Calculated properties

Within rVV10, TiZr2Te6 (R-3) is found to have an average volume per atom of 30.3 Å³ per atom. As measured, InAgSe2 (I-42d) has a volume of 27.00 Å³/atom (diffraction). Within SOGGA, chalcopyrite InAgSe2 (I-42d) is found to have an average volume per atom of 27.0 Å³ per atom. Within LDA, NbVB2 (Pmc21) is found to have an average volume per atom of 10.0 Å³ per atom. InGa3Te3S (P3m1) (at 1 GPa) was studied in r2SCAN+D3(BJ), where its average volume per atom equals 28.4 Å³ per atom. AlFeCo2 (Fm-3m) (-2% equibiaxial strain in (001)) was studied in HSE06, where its average volume per atom equals 11.2 Å³ per atom. Within SevenNet-l3i5+D3(BJ) (machine-learned potential), SbAsS2F2 (Pmn21) (remark: doubtful: it relaxed to a cell whose proportions differ from the given one's by over 8%) is found to have an average volume per atom of 17.5 Å³ per atom. In experiments on unstrained BaNiO3 (P63/mmc), the volume is 13.20 Å³/atom (diffraction). 2H-BaNiO3 (P63/mmc) (-3% uniaxial strain along [0001]) was studied in OFR2, where its average volume per atom equals 12.7 Å³ per atom. CoWVTi (Imm2) was studied in HSEsol, where its average volume per atom equals 13.2 Å³ per atom. Within r²SCAN, Mo2AgLaO8 (I-4) (+3% equibiaxial strain in (001)) is found to have an average volume per atom of 14.4 Å³ per atom. HfSi2C3 (P3m1) was studied in PET-OMAD-S (machine-learned potential), where its average volume per atom equals 12.1 Å³ per atom. Pt7Au (Fm-3m) was studied in GGA-PBEsol, where its average volume per atom equals 15.3 Å³ per atom. Within LDA, BaCd2P2 (I4/mmm) is found to have an average volume per atom of 23.0 Å³ per atom. Within GGA-PBEsol, Al6WMoTi4 (C2/m) ([010] axis strained uniaxially by -0.8%) is found to have an average volume per atom of 15.3 Å³ per atom. When BaAgBi (P63/mmc) is measured, the volume is 32.39 Å³/atom (diffraction). BaAgBi (P-6m2) was studied in PET-OMAD-S (machine-learned potential), where its average volume per atom equals 32.7 Å³ per atom. When BiTaO4 (Pnna) is measured, the volume is 13.72 Å³/atom (diffraction). BiTaO4 (P-1) was studied in HSE06, where its average volume per atom equals 13.7 Å³ per atom. Ag3SeO4F (P-43m) was studied in optPBE-vdW, where its average volume per atom equals 15.5 Å³ per atom. Within GGA-PBEsol, SnGe4C (I-4m2) (pressure: 3 GPa) is found to have an average volume per atom of 19.7 Å³ per atom. NiCrBaAs2 (I-4m2) (+3.6% equibiaxial strain in (100)) was studied in r2SCAN+rVV10 (remark: doubtful), where its average volume per atom equals 21.8 Å³ per atom. Sc2GeS (P63/mmc) was studied in MACE-MPA-0 (machine-learned potential), where its average volume per atom equals 19.8 Å³ per atom. MgGa2Se3Te (P1) (-0.75% uniaxial strain along [010]) was studied in SCAN+rVV10, where its average volume per atom equals 26.8 Å³ per atom. Within r²SCAN, AlGa2ScN4 (Cmmm) is found to have an average volume per atom of 9.6 Å³ per atom. Within GGA-PBEsol, Cd4S2SeTe (R3m) is found to have an average volume per atom of 27.7 Å³ per atom. Pb2SiC3 (P3m1) was studied in HSE03, where its average volume per atom equals 15.8 Å³ per atom. CoBa2O3 (Immm) was studied in rigid-ion Morse (force field) (remark: doubtful: it relaxed to a cell whose proportions differ from the given one's by over 8%), where its average volume per atom equals 17.6 Å³ per atom.